Simulation summary

At the r2SCAN level, LiMgLa2Ru2Si4 (C222) (-1.5% biaxial strain in the (001) plane) shows a cell volume per atom of 18.1 Å3/atom.
At the r2SCAN level, I6 Rb2 Se1 (#225) shows a cell volume per atom of 42.3 Å3/atom.
At the PBEsol level, Mn1 O6 Pb2 Pt1 (#148) shows a cell volume per atom of 11.9 Å3/atom.
At the r2SCAN level, Fe12Co3Ni (Pm-3m) shows a cell volume per atom of 11.5 Å3/atom.
According to rVV10, nevskite (bismuth monoselenide) (uniaxially strained by +0.75% along [1-100]) has a cell volume per atom of 31.1 Å3/atom. Experiment gives unstrained BiSe (Fm-3m) a volume of 26.87 Å³/atom (diffraction).
According to r2SCAN+D3(BJ), oxygen (O) (#15) (remark: doubtful: it relaxed to a cell whose proportions differ from the given one's by over 8%) has a cell volume per atom of 13.6 Å3/atom.
At the r2SCAN level, Ga6 In1 P4 Sb3 (#8) shows a cell volume per atom of 24.3 Å3/atom.
According to WC, Cd1 Na2 O4 Pb1 (#10) has a cell volume per atom of 13.3 Å3/atom.
At the r2SCAN level, delafossite silver indium oxide (#166) (-3% (11-20) biaxial strain) shows a cell volume per atom of 14.4 Å3/atom. As measured, unstrained AgInO2 (R-3m) has a volume of 14.63 Å³/atom (diffraction).
According to HSE06+D3, Cl6 N1 P1 S2 (#71) has a cell volume per atom of 24.9 Å3/atom.
According to PBEsol, Cd1 Ga1 Li1 Se4 Zn1 (#82) has a cell volume per atom of 24.1 Å3/atom.
According to PET-OMat-S (machine-learned potential), ZnIn2PbAs4 (I-42m) has a cell volume per atom of 28.7 Å3/atom.
At the PBEsol level, Ir7 Mn2 (#162) (remark: not the ground state) shows a cell volume per atom of 13.4 Å3/atom.
At the r2SCAN level, Mg2 Sn1 Y3 (#164) (-1.2% (0001) biaxial strain) shows a cell volume per atom of 26.2 Å3/atom.
According to r2SCAN+D3(BJ), baddeleyite-type titanium dioxide has a cell volume per atom of 9.6 Å3/atom. Experiment gives TiO2 (P21/c) a volume of 8.68 Å³/atom (diffraction).
According to PBEsol, NaScTe2 (P63/mmc) has a cell volume per atom of 28.5 Å3/atom.
According to MS-PBEl, Al1 Ni4 (#87) has a cell volume per atom of 10.9 Å3/atom.
According to LDA, TaRu2In (Fm-3m) has a cell volume per atom of 15.3 Å3/atom.
According to r2SCAN+SOC, Se1 Sn6 Te5 (#12) has a cell volume per atom of 31.4 Å3/atom.
At the PBEsol level, In3 Mg2 Si4 Sr2 Zn1 (#8) shows a cell volume per atom of 21.8 Å3/atom.
At the HSE06 level, Ag1 Lu1 S2 (#109) (pressurized to 1.5 GPa) shows a cell volume per atom of 20.9 Å3/atom.
According to r2SCAN, P1 Se3 Te1 (#11) (pressurized to 6 GPa) has a cell volume per atom of 21.6 Å3/atom.
At the HSE06 level, Mg2 S2 Se3 Zn3 (#44) (-1% (010) biaxial strain) shows a cell volume per atom of 22.7 Å3/atom.
At the LDA level, Au1 In2 Ni3 (#191) (-2.4% (0001) biaxial strain) shows a cell volume per atom of 15.3 Å3/atom.